Simulation summary

According to HSE06@PBE, N8 Si6 Sr1 (Imm2, No. 44) has a calculated direct gap Eg,dir of 4.882 eV. According to HSE06, Cu2Al2SbPCl2 (C2) has a calculated direct gap Eg,dir of 2.312 eV. According to PBE0@PBE, C1 O4 Si1 (C2221, No. 20) (15 GPa) has a calculated direct gap Eg,dir of 9.703 eV. Experiment gives GaP0.25As0.75 (alloy, F-43m) a band gap of 1.72 eV (film, photoluminescence). According to r2SCAN, ordered GaP0.25As0.75 (P-4m2, No. 115) has a calculated direct gap Eg,dir of 1.252 eV. According to LDA, CdSb (Pbca) (-1.5% biaxial strain in the (001) plane) (remark: doubtful: the gap is so narrow that the bands may be crossed or inverted) has a calculated direct gap Eg,dir of 0.321 eV. At the HSE06 level, Bi1 O6 Pb2 Sc1 (Fm-3m, No. 225) (keeping the ScPb2SbO6 lattice) shows a calculated direct gap Eg,dir of 3.732 eV. At the HSE06@PBE level, F4 Li1 Mg1 Rb1 (P4/mmm, No. 123) shows a calculated direct gap Eg,dir of 7.836 eV. At the HSE06 level, a 2D slab of Hf1 S1 Se1 shows a calculated direct gap Eg,dir of 2.387 eV.